formula & space group & system & method & remark & result & expt. \\
\hline
trigonal NiZn$_5$O$_6$ & No. 156 & - & rigid-ion Morse (force field) & - & mean atomic volume 11.7 Å³/atom & - \\
wurtzite beryllium monoxide & No. 186 & (10$\bar{1}$0) biaxial strain, ε = +1.6% & MACE-MPA-0 (machine-learned potential) & - & total energy per atom referenced to zero strain 4.481 meV per atom; ⟨σ$_∥$⟩ (tension positive) 6.204 GPa & - \\
trigonal ordered Cd$_{0.5}$Zn$_{0.5}$O & No. 156 & (0001) biaxial strain, ε = +1.5% & MACE-MPA-0 (machine-learned potential) & without LO-TO splitting & top zone-centre optical mode 498 1/cm & - \\
cubic Ni$_2$AlO$_4$ & No. 227 & - & AM05 & - & magnetic moment per atom 0.43 μ_B/atom & - \\
orthorhombic MnCoPtNi & No. 47 & (001) biaxial strain, ε = +1.5% & GGA-PBEsol & doubtful & N(E) within ~0.2 eV of E$_F$ 1.291 states/eV per atom; degree of spin polarisation around E$_F$ 3.62 %; ⟨σ$_∥$⟩ (tension positive) 2.564 GPa & - \\
BaSr2Hf3O9 & P4/mmm & - & GGA-PBEsol & doubtful & direction-averaged hole mass m$_h$ (harmonic mean) 1.266 m₀ & - \\
tetragonal CoNi$_4$Si$_{10}$ & No. 87 & - & PET-OMat-S (machine-learned potential) & - & mean atomic volume 13.1 Å³/atom & - \\
trigonal ordered Cd$_{0.5}$Zn$_{0.5}$Se & No. 156 & at the lattice parameters of CdZnS$_2$ & GGA-PBE & - & calculated direct gap E$_g$,dir 0.986 eV & unstrained Cd0.5Zn0.5Se (alloy, F-43m): band gap = 2.1 eV (experimental value quoted from Adachi's 2009 compilation) \\
orthorhombic ordered Ga$_{0.5}$Al$_{0.5}$N & No. 31 & under 6 GPa pressure & GGA-PBEsol & - & mean atomic volume 10.6 Å³/atom & - \\
Fe2Rh2Hg5 & Fmmm & - & GGA-PBE & - & a-axis lattice constant 5.533 Å; b-axis length 9.327 Å; unit cell dimension c 28.02 Å & - \\
cubic lanthanum monoarsenide (LaAs) & No. 225 & at the lattice parameters of LaP & RPBE & without LO-TO splitting & top zone-centre optical mode 135 1/cm & - \\
Ru9Rh & P-6m2 & -2% biaxial strain in the (0001) plane & r²SCAN & - & N(E) within ~0.2 eV of E$_F$ 0.787 states/eV per atom; total energy per atom referenced to zero strain 25.13 meV per atom; ⟨σ$_∥$⟩ (tension positive) -15.66 GPa & - \\
cubic lanthanum aluminium oxide & - & (001) biaxial strain, ε = +1.5% & DFT-LDA & - & softest optical mode frequency at q = 0 (negative if unstable) 141.1 1/cm & - \\
GeSb$_2$Se$_4$ & - & 2D form & GGA-PBE & without LO-TO splitting & top zone-centre optical mode 212 1/cm & - \\
Li3As & P63/mmc & on the lattice of Li3P & GGA-PBEsol & - & elastic constant C$_{33}$ 119.8 GPa; elastic constant C$_{44}$ 25.25 GPa & - \\
tetragonal Cu$_2$CN$_2$ & No. 139 & (100) biaxial strain, ε = -2.25% & r²SCAN & - & total energy per atom referenced to zero strain 6.367 meV per atom; ⟨σ$_∥$⟩ (tension positive) -3.687 GPa & - \\
W2Si3Ge & Amm2 & - & r²SCAN & - & mean atomic volume 13.8 Å³/atom & - \\
rhombohedral Pt$_2$Co$_3$Si$_{10}$ & No. 166 & - & GGA-PBE & - & N(E) within ~0.4 eV of E$_F$ 0.236 states/eV per atom & - \\
orthorhombic Ti$_2$PdAu & No. 25 & +0.75% strain applied along the [001] axis & PET-MAD-S 1.6 (machine-learned potential) & - & mean atomic volume 16.1 Å³/atom & - \\
alpha-MnTe & P63/mmc & -1.5% uniaxial strain along [0001] & GGA-PBE & doubtful & N(E) within ~0.2 eV of E$_F$ 0.165 states/eV per atom & - \\
rhombohedral diiron trioxide (Fe$_2$O$_3$) & No. 167 & - & rigid-ion Morse (force field) & - & mean atomic volume 9.5 Å³/atom & volume = 10.06 Å³/atom (diffraction) \\
rhombohedral InGa$_4$AlP$_6$ & No. 146 & - & GGA-PBEsol & - & direction-averaged hole mass m$_h$ (harmonic mean) 0.272 m₀; G$_{Hill}$ 46.24 GPa; Young's modulus (Voigt–Reuss–Hill average) 116.6 GPa; elastic constant C$_{11}$ 148.2 GPa; elastic constant C$_{12}$ 53.73 GPa & - \\
hexagonal TiCo$_6$Ge$_6$ & No. 191 & - & GGA-PBEsol & - & N(E) within ~0.4 eV of E$_F$ 0.776 states/eV per atom & - \\
tetragonal Sr$_2$PbSnO$_6$ & No. 87 & - & GGA-PBE & doubtful & direction-averaged hole mass m$_h$ (harmonic mean) 2.454 m₀ & - \\